Benchmark for LiAl(PO4)(OH) (P-1)

Volume
- calculated, HSE06+D3: 8.71 Å³/atom
- calculated, HSEsol: 8.76 Å³/atom
- calculated, PBE0: 8.96 Å³/atom
- calculated, HSE06: 8.97 Å³/atom
- calculated, r²SCAN0: 8.77 Å³/atom
- calculated, r²SCANh: 8.86 Å³/atom
- calculated, LDA: 8.63 Å³/atom
- calculated, PBE: 9.26 Å³/atom
- calculated, PBEsol: 8.96 Å³/atom
- calculated, r²SCAN+D3: 8.81 Å³/atom
- calculated, the RPA on the volume (on r²SCAN's orbitals): 8.95 Å³/atom
- calculated, r²SCAN: 8.93 Å³/atom
- calculated, RPBE: 9.58 Å³/atom
- calculated, PBE+D3: 8.99 Å³/atom
- expt.: 8.90 Å³/atom (diffraction)

Density
- calculated, r²SCAN+rVV10: 3.05 g/cm³
- calculated, r²SCAN: 3.02 g/cm³
- expt.: 3 g/cm³ (montebrasite, calculated from X-ray cell)